Simulation summary

DFT-r2SCAN run on Ba6PtAg2 (P21/c) finished: volume = 45.9 Å³/atom
DFT-r2SCAN run on LaY2Ag (P4/mmm) finished: volume = 29.6 Å³/atom
r²SCAN+rVV10 run on BaGdAuTe3 (Cmcm) finished: volume = 31.9 Å³/atom
DFT-r2SCAN run on WCrRuPt (Pmmm) finished: volume = 14.2 Å³/atom
DFT-r2SCAN run on Sr8Au3In4N5 (Immm) finished: volume = 23.7 Å³/atom
DFT-r2SCAN run on KCoIrSe3 (P21/m) finished: volume = 22.9 Å³/atom
DFT-r2SCAN run on Ta2RuPt (C2/m) finished: volume = 16.1 Å³/atom
DFT-r2SCAN run on HgTh2N2 (I4/mmm) finished: volume = 21.7 Å³/atom
r²SCAN+U run on Ag2PuO4 (Cmmm) finished: volume = 18.4 Å³/atom
DFT-r2SCAN run on Ta2NiB2 (Immm) finished: volume = 11.0 Å³/atom
DFT-r2SCAN run on La4NiS7 (C2/m) finished: volume = 24.7 Å³/atom
DFT-r2SCAN run on Bi14WO24 (I4/m) finished: volume = 16.4 Å³/atom
DFT-r2SCAN run on Ca2Pd7In12 (P-6) finished: volume = 21.2 Å³/atom
r²SCAN+rVV10 run on La2YScBi4 (P2/m) finished: volume = 32.6 Å³/atom
r²SCAN+rVV10 run on Eu3PbN (Pm-3m) finished: volume = 25.2 Å³/atom
DFT-r2SCAN run on Sr3Ag (P4/mmm) finished: volume = 42.1 Å³/atom
DFT-r2SCAN run on Mg3Zr2TiN6 (C2/m) finished: volume = 10.9 Å³/atom
DFT-r2SCAN run on DyCu2Ge2 (I4/mmm) finished: volume = 16.6 Å³/atom
DFT-r2SCAN run on Ba2SrIrO6 (Fm-3m) finished: volume = 15.7 Å³/atom; vs lab value: Ba2SrIrO6 (R-3m): volume 15.63 Å³/atom (298 K, diffraction)
DFT-r2SCAN run on CaGa2SiN4 (I-42m) finished: volume = 11.7 Å³/atom
r²SCAN+U run on BFN (P-3m1) finished: volume = 13.8 Å³/atom
DFT-r2SCAN run on MgRh6SiAs3 (P-6m2) finished: volume = 14.8 Å³/atom
DFT-r2SCAN run on La4ScZn5 (P4/mmm) finished: volume = 24.7 Å³/atom
DFT-r2SCAN run on NbCoCuGa (F-43m) finished: volume = 13.3 Å³/atom